When NbAu [P4/nmm] is calculated with PBE, the D(E) averaged from about 0.2 eV below to about 0.2 eV above E_F is 0.660 states/eV per atom.
When PtMoTe4 [P2/m] (at 1 GPa) is calculated with PBEsol, the D(E) averaged from about 0.2 eV below to about 0.2 eV above E_F is 0.684 states/eV per atom.
We ran PBE on FeCo2Ni [C2/m] (ε_[010] = +1.5%, uniaxial) and found that its D(E) averaged from about 0.2 eV below to about 0.2 eV above E_F is 1.071 states/eV per atom, its Fermi-surface average of v_F is 2.660 10⁵ m/s, its DOS spin polarization near E_F is -70.39 %, its largest local spin magnetic moment μ_spin is 2.628 Bohr magnetons, its strain energy per atom is 1.500 meV atom⁻¹ and its σ_uniaxial (tensile > 0) is 2.675 GPa.
When Sr2RuSnO6 [C2/m] (shear strain of +1.5% between the [010] and [001] directions) is calculated with LDA, the D(E) averaged from about 0.2 eV below to about 0.2 eV above E_F is 0.486 states/eV per atom, the DOS spin polarization near E_F is -95.21 % and the largest local spin magnetic moment μ_spin is 1.307 Bohr magnetons.
We ran PBEsol on 2H-AgNiO2 [P63/mmc] and found that its D(E) averaged from about 0.2 eV below to about 0.2 eV above E_F is 0.609 states/eV per atom, its DOS spin polarization near E_F is 54.87 % and its largest local spin magnetic moment μ_spin is 0.508 Bohr magnetons. When AgNiO2 (2H delafossite, charge-ordered tripled cell, P6322) is measured, the ordered moment is 1.552 μB (for Ni, 4 K, neutron powder diffraction).
When TaW3Mo3 [Cm] is calculated with LDA, the D(E) averaged from about 0.2 eV below to about 0.2 eV above E_F is 0.462 states/eV per atom.
We ran PBEsol on FeCrSi2 [P21] (ε_[100] = +1.5%, uniaxial) and found that its D(E) averaged from about 0.2 eV below to about 0.2 eV above E_F is 0.929 states/eV per atom, its DOS spin polarization near E_F is 2.69 %, its largest local spin magnetic moment μ_spin is 0.405 Bohr magnetons, its strain energy per atom is 2.267 meV atom⁻¹ and its σ_uniaxial (tensile > 0) is 4.221 GPa.
When Cu2BaGeO4 [P-3m1] is calculated with PBE, the D(E) averaged from about 0.2 eV below to about 0.2 eV above E_F is 0.652 states/eV per atom, the DOS spin polarization near E_F is -52.09 % and the largest local spin magnetic moment μ_spin is 0.136 Bohr magnetons.
We ran r2SCAN on Au2AgSn2 [P3m1] and found that its D(E) averaged from about 0.2 eV below to about 0.2 eV above E_F is 0.337 states/eV per atom.
When Mo6CoIr [Pm-3] (+0.75% biaxial strain parallel to (111)) is calculated with PBE, the D(E) averaged from about 0.2 eV below to about 0.2 eV above E_F is 1.235 states/eV per atom, the DOS spin polarization near E_F is -11.49 %, the largest local spin magnetic moment μ_spin is 1.213 Bohr magnetons, the strain energy per atom is 1.707 meV atom⁻¹ and the avg. in-plane stress (+ = tension) is 2.584 GPa.
We ran LDA (VWN) on 1T-vanadium(IV) telluride (ε_[0001] = +3%, uniaxial) and found that its D(E) averaged from about 0.2 eV below to about 0.2 eV above E_F is 0.910 states/eV per atom, its Fermi-surface average of v_F is 2.868 10⁵ m/s and its largest local spin magnetic moment μ_spin is 0.000 Bohr magnetons.
When dinickel silicide [I4/mmm] (using the Pt2Si cell parameters) is calculated with PBEsol, the D(E) averaged from about 0.2 eV below to about 0.2 eV above E_F is 0.661 states/eV per atom, the Fermi-surface average of v_F is 4.712 10⁵ m/s and the largest local spin magnetic moment μ_spin is 0.000 Bohr magnetons.
When PbAl2TiO6 [P-3m1] is calculated with MS2, the D(E) averaged from about 0.2 eV below to about 0.2 eV above E_F is 0.425 states/eV per atom.
We ran PBEsol on Mn3Ni3AsP2 [P-6] (-1.2% biaxial strain parallel to (0001)) and found that its D(E) averaged from about 0.2 eV below to about 0.2 eV above E_F is 0.579 states/eV per atom, its DOS spin polarization near E_F is -57.25 %, its largest local spin magnetic moment μ_spin is 2.233 Bohr magnetons, its strain energy per atom is 3.289 meV atom⁻¹ and its avg. in-plane stress (+ = tension) is -3.798 GPa.
We ran PBEsol on Si2CSn [Pmm2] and found that its D(E) averaged from about 0.2 eV below to about 0.2 eV above E_F is 0.250 states/eV per atom and its Fermi-surface average of v_F is 8.419 10⁵ m/s.
We ran PBEsol on TiBiFe2O6 [R3] (under biaxial strain of +2% in the (0001) plane, other dimensions fixed) and found that its D(E) averaged from about 0.2 eV below to about 0.2 eV above E_F is 0.788 states/eV per atom, its DOS spin polarization near E_F is 23.33 %, its largest local spin magnetic moment μ_spin is 3.593 Bohr magnetons and its avg. in-plane stress (+ = tension) is 7.376 GPa.